Within PBEsol, SnGe2N4 (Imma) is found to have a lattice constant a of 6.010 Å, a lattice constant b of 6.050 Å, a lattice constant c of 8.504 Å, a density of 6.873 g/cm³, a mean distance to the nearest neighbour of 1.961 Å and a shortest distance from N to its first shell of neighbours of 1.888 Å.

Within PBE+D3(BJ), Bi3SbTe6 (Pm) (+4.5% biaxial strain in the (001) plane, other dimensions held) (remark: doubtful) is found to have an energy relative to the unstrained cell of 35.13 meV/atom.

YInAlN3 (P3m1) (-3% biaxial strain in the (0001) plane) was studied in PBEsol, where its strain normal to the (0001) plane equals 1.546 %.

ordered Sc0.75Al0.25N (Pm) was studied in PBE, where its shortest distance from Sc to its first shell of neighbours equals 2.057 Å and its longest distance from Sc to its first shell of neighbours equals 2.335 Å.

Within SevenNet-0 (machine-learned potential), the thorium iridium silicide ThIr2Si2 (P4/nmm) ((001)-plane biaxial strain: +3%) is found to have a lowest optical phonon at the zone centre (negative if imaginary) of 25.76 cm⁻¹.

Within rev-vdW-DF2, rhombohedral moly disulfide is found to have a calculated smallest direct gap of 1.732 eV.

the tantalum vanadium oxide Ta3VO10 (Amm2) ((001)-plane biaxial strain: +1.6%) was studied in r2SCAN (remark: doubtful), where its mean electron mass equals 1.47 electron masses.

Within PBE, intermetallic Fe3CoPt4 (C2/m) (+1% [001] uniaxial strain, lateral dimensions fixed) is found to have a density of states within about 0.2 eV of the Fermi level of 0.643 states/eV per atom, a spin polarisation near the Fermi level of -41.25 %, a largest spin moment on one atom of 3.036 μB, an energy relative to the unstrained cell of 1.397 meV/atom and a uniaxial stress, positive in tension of 3.350 GPa.

CSi7 (Cm) was studied in PBEsol, where its mean distance from the C site to its 4 nearest neighbours equals 2.006 Å.

Within r2SCAN, the strontium niobium titanium oxide Sr2NbTiO6 (P4/mmm) is found to have a density of states within about 0.2 eV of the Fermi level of 0.186 states/eV per atom.

Within r2SCAN+rVV10, Hf2ZrNbO8 (Pmm2) (remark: doubtful: the average over energy may be far from the value at the Fermi level itself, and can even change the other way) is found to have a density of states within about 0.4 eV of the Fermi level of 0.255 states/eV per atom.

SnSi5C6 (P3m1) was studied in PBE+D3, where its mean electron mass equals 0.42 electron masses.

Within LDA, ordered Ta0.5Nb0.5WS4 (Cmmm) is found to have an energy of formation of -0.85 eV per atom.

ordered AlIn0.5Ga0.5S3 (R3) (under an applied pressure of 6 GPa) was studied in r2SCAN+rVV10, where its calculated band gap equals 2.03 eV.

Within PBEsol, the cesium lithium indium chloride Cs2LiInCl6 (P4/mmm) (+1.2% uniaxial deformation along [110]) is found to have a volume of 28.1 Å³ per atom. Experimentally, unstrained Cs2LiInCl6 (R-3m) has a volume of 28.02 Å³/atom (diffraction).

Within PBEsol, IrRh (P-3m1) is found to have a density of 17.62 g/cm³, a mean distance to the nearest neighbour of 2.684 Å, a lattice constant a of 2.708 Å, a lattice constant c of 17.51 Å and a mean distance from the Rh site to its 12 nearest neighbours of 2.695 Å.

Within PBE, ordered In0.25Ga0.75N (Amm2) ((010) in-plane biaxial strain of -1.5%, no out-of-plane cell relaxation) is found to have a mean electron mass of 0.10 electron masses.

A sheet of SnCuO2 (+1.6% uniaxial strain along a shortest lattice vector, other dimensions held) was studied in PBEsol, where its calculated band gap equals 0.00 eV.

Within PBEsol, intermetallic CoAg2Cu (Ama2) (-2% uniaxial deformation along [010]) is found to have a density of states within about 0.2 eV of the Fermi level of 0.724 states/eV per atom, a spin polarisation near the Fermi level of -57.70 %, a largest spin moment on one atom of 1.532 μB, an energy relative to the unstrained cell of 1.694 meV/atom and a uniaxial stress, positive in tension of -1.944 GPa.

Within PW91, L12 Pt3Pb (Pm-3m) is found to have a Poisson's ratio (Hill average) of 0.379, a longitudinal speed of sound in a polycrystal of 3.535 km/s, a transverse speed of sound in a polycrystal of 1.559 km/s and an elastic Debye temperature of 200.4 K.

Within PBE, the titanium niobium silicide TiNbSi4 (F222) ((010)-plane biaxial strain: -3.6%) is found to have a longest distance from Si to its first shell of neighbours of 3.226 Å and a strain normal to the (010) plane of 1.210 %.

Within PET-MAD-S 1.6 (machine-learned potential), hafnium(IV) silicate (HfSiO4) (P-4m2) is found to have a volume of 10.5 Å³ per atom. In the lab, HfSiO4 (I41/amd) shows a volume of 10.73 Å³/atom (diffraction).

Within PBEsol, intermetallic TaCoAl2 (Fmmm) is found to have a volume of 14.4 Å³ per atom.

Within PBEsol, zinc telluride (ZnTe) (P6422) is found to have a volume of 25.1 Å³ per atom. When ZnTe (F-43m) is measured, the volume is 28.08 Å³/atom (diffraction).

Ba4Zr3PbO12 (Im-3m) was studied in HSE06@PBE, where its calculated band gap equals 4.26 eV.

ordered BiSbSe1.5Te1.5 (Cm) (under an applied pressure of 4.5 GPa) was studied in PET-MAD-S 1.6+D3(BJ) (machine-learned potential) (remark: without LO-TO splitting), where its top optical phonon equals 201 cm⁻¹.

ordered Sn0.2Si0.8C (I-4m2) ([100]–[001] shear strain: +1.8%) was studied in PBE, where its mean distance to the nearest neighbour equals 1.927 Å, its shortest distance from Sn to its first shell of neighbours equals 2.126 Å and its longest distance from Sn to its first shell of neighbours equals 2.145 Å.

ScGa2BP4 (Pm) (at 8 GPa) was studied in RPBE, where its mean electron mass equals 0.52 electron masses.

β-divanadium nitride (P-31m) (-1% uniaxial deformation along [11-20]) was studied in PET-OMAD-S (machine-learned potential), where its volume equals 10.1 Å³ per atom.

Within PBEsol, TaSb2VO10 (Amm2) is found to have a calculated smallest direct gap of 1.345 eV.

the bismuth molybdenum oxide Bi2MoO6 (Cmce) was studied in GLLB-SC (remark: doubtful), where its hole mass (harmonic mean over directions) equals 2.412 m_e.

Within SevenNet-0 (machine-learned potential), gallium(III) antimonide (GaSb) (Fm-3m) is found to have an energy of formation of 0.02 eV per atom. Experiment gives GaSb (F-43m) a formation enthalpy of -41.9 kJ/mol.